Fe3V5O12 (P1) was studied in r2SCAN+U, where its atomic volume equals 10.2 Å³/atom. Within PBE, Cs2HfTe3 (C2/m) is found to have an atomic volume of 51.5 Å³/atom. Within r2SCAN+U, Cs5Co2F12 (P4/m) is found to have an atomic volume of 20.7 Å³/atom. Zr2Nb3Re (R-3m) was studied in r²SCAN, where its atomic volume equals 19.4 Å³/atom. Within r2SCAN+rVV10, Na2LiBiF6 (Pmn21) is found to have an atomic volume of 12.9 Å³/atom. Within r2SCAN+U, NiCoO2 (R-3m) is found to have an atomic volume of 9.4 Å³/atom. Hf2Ni2Sn (P-3m1) was studied in r²SCAN, where its atomic volume equals 18.2 Å³/atom. Within r2SCAN+U, NdMnO3 (Pnma) is found to have an atomic volume of 12.1 Å³/atom. Measurements on it find a volume of 11.95 Å³/atom (diffraction). Within rev-vdW-DF2, K2Mg2BiSb (P4/nmm) is found to have an atomic volume of 32.4 Å³/atom. Within r2SCAN+rVV10, K2SnAs2 (Ibam) is found to have an atomic volume of 33.1 Å³/atom. Within r2SCAN+U, Fe2ClF5 (Imm2) is found to have an atomic volume of 14.3 Å³/atom. Within PBE, Cs2TlI3 (Cmc21) is found to have an atomic volume of 68.8 Å³/atom.